## NbMoO₂ [#14]
DFT-r2SCAN results
V/N: 13 Å³ per atom

## BaThZr2ON4 [P4/mmm]
DFT-HSE06 results
theoretical E_g: 1.2 eV

## Ti₄NbAl [#11]
DFT-r2SCAN results
formation energy with respect to competing phases: 35 meV atom⁻¹
density of states at the Fermi energy: 0.90 per eV per atom

## Co₅NiGe₃ [#62]
DFT-r2SCAN results
remark: the magnetic order is undecided
net magnetic moment μ: 0.5 μB/atom

## MnAuSi₂ [#59]
DFT-r2SCAN results
mass density: 9.68 g/cc
formation energy with respect to competing phases: 68 meV atom⁻¹
cohesive energy per atom: 4.13 eV atom⁻¹
density of states at the Fermi energy: 0.22 per eV per atom

## InSn₂Sb (101) [#59]
r2SCAN+rVV10 results
specific surface energy: 0.7 J/m²

## Y3GaO6 [R-3], no spin
r2SCAN+U results
theoretical E_g: 4.8 eV
observed: Y3GaO6 (Cmc21): band gap = 5.49 eV (powder, UV-visible absorption)

## MoMnRh₆ [#187], double counting: fixed, bands: r2scan, kelvin: 600
r2SCAN+DMFT at 600 K with a fixed double counting, paramagnetic results
DMFT bandgap E_g in the PM phase: 0.0 eV
DMFT persistent local moment: 3.41 μ_B
instantaneous local moment from dynamical mean-field theory: 3.64 μ_B

## Sc₂Si₅Sb₃ [#166]
r2SCAN+rVV10 results
net magnetic moment μ: 0.0 μB/atom

## BiB3O6 [C2]
r2SCAN+rVV10 results
ΔH_f: -2.3 eV atom⁻¹

## Sr₃PtC₂ [#166]
DFT-r2SCAN results
largest local moment: 0.27 μ_B
spontaneous magnetization: 0.00 T

## Ca₂SnPF₃ [#166]
DFT-r2SCAN results
net magnetic moment μ: 0.0 μB/atom

## LiCoBr₂F [#2]
r2SCAN+U results
ΔH_f: -1.6 eV atom⁻¹

## NiGaTe₂ [#7]
r2SCAN+rVV10 results
ΔH_f: -0.3 eV atom⁻¹

## Ni₄Pd₁₃Sn₃ [#123]
DFT-r2SCAN results
ΔH_f: -0.3 eV atom⁻¹

## MnRuSb₂ [#164]
r2SCAN+rVV10 results
V/N: 20 Å³ per atom